Simulation summary

[SevenNet-l3i5 (machine-learned potential)] LaAg2In in Fm-3m: average volume per atom = 24.0 A^3/atom; vs experiment: volume 22.90 Å³/atom (diffraction)
[HISS] trigonal In₄Al₂AsSb₅ in P3m1, +1% biaxial strain in the (0001) plane: average volume per atom = 31.9 A^3/atom